{"formula": "tetragonal Co1 Mn1", "sg": "P4/mmm", "case": "(110)-plane biaxial strain: -1%", "xc": "LDA (VWN)", "magnetic moment per atom [μ_B/atom]": 0.2}
{"formula": "rhombohedral Ag4 Ga1 Si1 V2", "sg": "R-3m", "xc": "DFT-LDA", "remark": "doubtful: it includes the strain energy of another functional's geometry", "formation energy per atom [eV atom⁻¹]": 0.4}
{"formula": "SrZrC2I2", "sg": "Cm", "xc": "DFT-LDA", "formation energy per atom [eV atom⁻¹]": -0.9}
{"formula": "V2Se3Te", "case": "sheet", "xc": "HSE06 hybrid DFT", "remark": "doubtful: the run may have ended in a false, metastable or unconverged electronic or spin state", "conduction band minimum below the vacuum level [eV]": 4.8}
{"formula": "orthorhombic Mo1 Si2 Ti1", "sg": "Pmc21", "case": "(100)-plane biaxial strain: +0.75%", "xc": "DFT (PBE)", "maximum first-shell bond length around titanium [angstrom]": 2.663, "lattice strain Δd/d0 of the (100) planes [%]": -0.899}
{"formula": "Ag2Cu3NiSn2", "sg": "R3m", "case": "at 3 GPa", "xc": "DFT (PBE)", "V/N [Å³ per atom]": 16}
{"formula": "tetragonal Si3 Sn1", "sg": "P-4m2", "case": "(110)-plane biaxial strain: -1%", "xc": "DFT (PBE)", "lattice strain Δd/d0 of the (110) planes [%]": 0.798}
{"formula": "trigonal Mo2 S1 Se3", "sg": "P3m1", "xc": "optB88-vdW", "computed electronic band gap [eV]": 0.7}
{"formula": "cubic Au1 Li1 Mg1 Sn1", "sg": "F-43m", "xc": "DFT (PBEsol)", "V/N [Å³ per atom]": 18, "measured": "volume 16.89 Å³/atom (diffraction)"}
{"formula": "cubic Ge1 Hf1 Ni1", "sg": "F-43m", "case": "(001)-plane biaxial strain: -1%", "xc": "MACE-MPA-0+D3(BJ) (machine-learned potential)", "energy relative to the unstrained structure [meV atom⁻¹]": 2.758, "direction-averaged in-plane stress σip (positive for tension) [GPa]": -2.754}
{"formula": "monoclinic Ge5 N8 Si1", "sg": "Pm", "case": "(001) in-plane biaxial strain of +3%, no out-of-plane cell relaxation", "xc": "DFT (PBEsol)", "harmonic mean of the directional hole effective masses [m0]": 1.383, "energy relative to the unstrained structure [meV atom⁻¹]": 29.10, "direction-averaged in-plane stress σip (positive for tension) [GPa]": 12.38}
{"formula": "trigonal As2 Br1 P1", "sg": "P3m1", "xc": "DFT-LDA", "electronic density of states near the Fermi level (within about 0.4 eV) [states/eV per atom]": 0.338}
{"formula": "L12 PdCu3", "sg": "Pm-3m", "xc": "PW91", "lowest zone-centre optic mode frequency (negative when imaginary) [cm^-1]": 152.0}
{"formula": "orthorhombic Al2 Nb1", "sg": "Fddd", "xc": "DFT (PBE)", "computed electronic band gap [eV]": 0.0}
{"formula": "FeSi-type osmium monosilicide", "sg": "P213", "xc": "r2SCAN meta-GGA", "V/N [Å³ per atom]": 14, "measured": "volume 13.22 Å³/atom (diffraction)"}
{"formula": "WVSeTe3", "sg": "P3m1", "xc": "rev-vdW-DF2", "electronic density of states near the Fermi level (within about 0.2 eV) [states/eV per atom]": 0.340, "degree of spin polarisation around EF [%]": -43.30, "largest local magnetic moment (spin contribution) [Bohr magnetons]": 0.798}
{"formula": "rhombohedral Fe1 Ir3 Sn4", "sg": "R3", "xc": "DFT (PBE)", "remark": "not the ground state; doubtful: it includes the strain energy of another functional's geometry", "formation energy per atom [eV atom⁻¹]": 0.0}
{"formula": "rhombohedral Bi4 S3 Te3", "sg": "R3m", "case": "(001)-plane biaxial strain: +3%", "xc": "PBE+D3(BJ)", "V/N [Å³ per atom]": 30}
{"formula": "MgIn", "sg": "Pm-3m", "xc": "r2SCAN meta-GGA", "V/N [Å³ per atom]": 23, "measured": "MgIn (P4/mmm): volume 23.03 Å³/atom (diffraction)"}
{"formula": "AuNiSb2", "sg": "P-3m1", "xc": "DFT (PBEsol)", "electronic density of states near the Fermi level (within about 0.2 eV) [states/eV per atom]": 0.441, "⟨vF⟩ [10⁵ m/s]": 6.715}
{"formula": "antiperovskite ZnCNi3", "case": "using the MgCNi3 cell parameters", "xc": "DFT-LDA", "electronic density of states near the Fermi level (within about 0.2 eV) [states/eV per atom]": 0.831, "largest local magnetic moment (spin contribution) [Bohr magnetons]": 0.000}
{"formula": "trigonal As1 In2 P1", "sg": "P3m1", "xc": "GFN1-xTB (tight binding)", "C44 [GPa]": 15.32, "polycrystalline Poisson's ratio ν (Hill average)": 0.361, "empirically estimated Vickers hardness [GPa]": 2.772, "longitudinal sound velocity vl (polycrystalline) [km/s]": 4.066, "speed of sound (shear waves, polycrystal) [km/s]": 1.896, "θD from elastic constants [K]": 211.2}
{"formula": "tetragonal Al4 N1 P2 Sb1", "sg": "P-4m2", "xc": "PET-OMAD-S (machine-learned potential)", "lowest zone-centre optic mode frequency (negative when imaginary) [cm^-1]": 67.20}
{"formula": "CuPt-ordered GaAlAs2", "case": "[0001] axis strained uniaxially by +3%", "xc": "CHGNet 0.3.0 (machine-learned potential)", "energy relative to the unstrained structure [meV atom⁻¹]": 2.598, "uniaxial stress σ (positive in tension) [GPa]": 1.218}